chalcopyrite CdSiAs$_2$ (space group I$\bar{4}$2d) / r²SCAN+rVV10 / averaged effective mass of the heavier carrier type (electron or hole): 0.29 m0
Ca2N (space group P-3m1) / r2SCAN meta-GGA / electrical resistivity due to phonon scattering at 300 K along the least resistive direction: 5.92 μΩ-cm / resistivity anisotropy ρ$_{max}$/ρ$_{min}$: 21.63 / Ziman resistivity ρ$_e$-ph at T = 77 K (r²SCAN): 0.76 μΩ-cm / temperature coefficient of the phonon-limited resistivity at 300 K in r2SCAN: 0.41 % per K / r2SCAN Drude scattering time τ at 300 K: 68.5 fs / intraband plasma energy at the r2SCAN level: 2.87 eV; vs expt.: Ca2N (R-3m): plasma energy = 2.78 eV (Drude-Lorentz fit to reflectivity)
LiCuSb (space group F$\bar{4}$3m) / r2SCAN meta-GGA / transparency bandwidth above the lowest plasmon energy: 0.41 eV / hyperbolic bandwidth: 0.00 eV / C* value in CIELAB colour space: 86 / L* colour parameter: 86 / colour coordinate a*: -1 / color coordinate b*: 86
GaSb / r²SCAN+rVV10 / theoretical density: 5.59 g/cm3 / decomposition energy ΔE$_d$ (compound minus competing phases): -206 meV/atom / cohesive energy E$_c$: 3.12 eV atom⁻¹; vs expt.: density = 5.61 g/cm³ (cubic), cohesive energy = 580 kJ/mol (zinc blende)
La$_2$PI (space group R$\bar{3}$m) / r²SCAN+rVV10 / magnetic moment: 0.00 μB per atom
LiHfS2 (space group P-3m1) / r²SCAN+rVV10, from the optical spectrum / plasma frequency of the conduction electrons: 4.59 eV
LiMnAs (space group R$\bar{3}$m) / r2SCAN meta-GGA / electron density-of-states effective mass: 1.90 m0 / electron effective mass in the lightest direction: 0.58 m0 / effective electron mass m$_n$* in the direction of largest mass: 1.05 m0 / vertical energy gap from the conduction band edge to the next band up: 0.83 eV / hole DOS mass: 2.15 m0 / lowest hole effective mass in any crystal direction: 0.32 m0
Na$_2$Au (space group Fddd) / r2SCAN meta-GGA / magnetic moment: 0.00 μB per atom
Pb2ThGe2O8 (space group R-3m) / r²SCAN+rVV10 / E$_{form}$: -2.15 eV atom⁻¹
CsTaB2O6 (space group Pmn21) / DD-r²SCANH with spin-orbit coupling / bandgap difference (lowest direct − fundamental, DD-r2SCANH): 0.32 eV
In$_2$Te$_3$S$_2$ (space group Cmc2$_1$) / r²SCAN+rVV10 / average electron effective mass: 0.49 m0
Li2W4O13 (space group C2) / r2SCAN meta-GGA (remark: without LO-TO splitting) / ω$_{max}$(Γ): 1031 cm^-1
Cs$_3$OCl (space group P6$_3$/mmc) / the Bethe-Salpeter equation (on r²SCAN's bands) / BSE binding energy of the lowest singlet exciton: 0.562 eV / singlet–triplet exchange splitting of the lowest exciton: 11.3 meV
GaTeI (space group P3m1) / DD-RSH-CAM with spin-orbit coupling / calculated energy gap: 1.84 eV
YbY$_2$Th$_2$ (space group R$\bar{3}$m) / r2SCAN meta-GGA / volume: 33.0 Å^3/atom
CrP$_4$ (space group C2/c) / DFT (PBEsol) / magnetic moment: 0.00 μB per atom
MgSeO$_4$ (space group Cmmm) / HSE06 hybrid DFT / calculated energy gap: 1.84 eV
monoclinic NiP$_2$ / r2SCAN meta-GGA / E$_{form}$: -0.42 eV atom⁻¹; vs expt.: formation enthalpy = -129.3 kJ/mol (298 K, relative to white phosphorus)
Cd$_2$O(SO$_4$) (space group C2/m) / r²SCAN+D4 / calculated energy gap: 2.82 eV
perovskite ErRhO$_3$, temperature: 300 / Boltzmann equation in r²SCAN / mean phonon thermal conductivity at 300 K calculated with the r2SCAN functional: 3.09 W m-1 K-1 / κ$_{lat}$ along the lowest-conductivity axis (T = 300 K, BTE, r²SCAN): 2.63 W m-1 K-1 / max-to-min anisotropy ratio of the phonon thermal conductivity at 300 K from r²SCAN BTE calculations: 1.29 / r2SCAN average phonon linewidth-to-frequency ratio at 300 K: 3.8 % / wave-like tunneling fraction of the lattice thermal conductivity at 300 K from the Boltzmann transport equation with r2SCAN: 15 %
HgScI$_5$ (space group I$\bar{4}$) / HSE06 hybrid DFT / calculated minimum direct band gap: 2.46 eV
GdIr2Si2 (space group P4/nmm) / r2SCAN meta-GGA / magnetic moment: 0.00 μB per atom
CuTlIn (space group F$\bar{4}$3m) / PBEsol with the coupling to phonons / Sommerfeld coefficient: 3.44 mJ/(mol K²)
BaMgBi$_2$ (space group I4/mmm) / DFT-LDA / magnetic moment: 0.00 μB per atom
Na$_2$SiO$_3$ (space group Cc) / r²SCAN, of the electrons alone, at long wavelengths / birefringence magnitude: 0.023 / n: 1.550; vs expt.: Na2SiO3 (amorphous): refractive index = 1.52 (at 589 nm)
NaTi$_2$N$_3$ (space group Cmcm) / r2SCAN meta-GGA / magnetic moment: 0.00 μB per atom
Au$_2$O(SeO$_3$)$_2$ (space group Pba2) / r²SCAN+rVV10 / theoretical density: 7.03 g/cm3 / decomposition energy ΔE$_d$ (compound minus competing phases): 5 meV/atom / cohesive energy E$_c$: 3.50 eV atom⁻¹
h-BN-type MgO / HSE06 hybrid DFT / volume: 11.0 Å^3/atom; vs expt.: MgO (Fm-3m): volume = 9.34 Å³/atom (diffraction)
PbHg$_2$I$_6$ (space group P1) / HSE06 hybrid DFT / calculated energy gap: 2.26 eV
K2PdCl6 (space group Fm-3m) / HSE06 hybrid DFT / calculated minimum direct band gap: 2.47 eV / theoretical density: 2.73 g/cm3 / decomposition energy ΔE$_d$ (compound minus competing phases): -38 meV/atom
MgIr4Al3 (space group P4/mmm), no spin / r2SCAN meta-GGA / E$_{form}$: -0.93 eV atom⁻¹
CaCuP (space group P6$_3$/mmc) / r²SCAN+rVV10 / principal EFG component V$_{zz}$ at Cu: 11.74 10²¹ V/m² / EFG asymmetry parameter η at Cu: 0.00 / ⁶³Cu NQR frequency: 31.23 MHz / quadrupolar coupling constant C$_Q$ of copper-63: 62.46 MHz